Computed values

GeSi4C5 (Cm, #8) (+3% [010] uniaxial strain, lateral dimensions fixed) was studied in HSE06@PBE, where its computed energy band gap equals 2.19 eV. Within PBEsol, hafnium oxide (C2/m, #12) is found to have a computed energy band gap of 4.88 eV. When HfO2 (amorphous) is measured, the band gap is 5.7 eV (electron energy loss spectroscopy). Ga3Al3AsP5 (P1, #1) (sheared by +1.5% between the [100] and [001] axes) was studied in PBE, where its computed energy band gap equals 1.43 eV. Within HSE06, Al3PAsSb (P3m1, #156) is found to have a computed energy band gap of 1.15 eV. cubic barium fluoride (Fm-3m, #225) was studied in PBE0@PBE, where its computed energy band gap equals 9.65 eV. Experiment gives it a band gap of 10.6 eV. GaAl3N4 (P3m1, #156) ([0001] axis strained uniaxially by +0.8%) was studied in GW (G0W0 from PBE), where its computed energy band gap equals 4.93 eV. When Al0.75Ga0.25N (alloy, wurtzite, P63mc) is measured, the band gap is 5.25 eV (film, 300 K, deep-UV photoluminescence). Within r2SCAN, Mg2Cu (P6222, #180) ([1-100] axis strained uniaxially by -2%) is found to have a computed energy band gap of 0.00 eV. Experiment gives unstrained Mg2Cu (Fddd) a band gap of 0 eV (metallic, no gap). GeSi2N4 (Pm, #6) (biaxial ε∥ = -0.75%, (010) plane) was studied in GLLB-SC, where its computed energy band gap equals 5.57 eV. AlGa3O6 (R3) (+3% biaxial strain in the (0001) plane) was studied in GW (G0W0 from PBE), where its computed energy band gap equals 4.13 eV. In experiments on Al0.5Ga1.5O3 (alloy, monoclinic beta, C2/m), the band gap is 5.15 eV (film, XPS energy loss onset). Si3CO8 (C2/m, #12) (at 12 GPa) was studied in HSE06@PBE, where its computed energy band gap equals 5.05 eV. hexagonal diamond silicon (biaxial ε∥ = +1%, (10-10) plane) was studied in GW (G0W0 from LDA), where its computed energy band gap equals 0.90 eV. As measured, unstrained Si (4-layer polytype, P63/mmc) has a band gap of 1.2 eV (optical transmission). rutile SnO2 (P42/mnm) was studied in r2SCAN, where its computed energy band gap equals 1.73 eV. When it is measured, the band gap is 3.7 eV (rutile).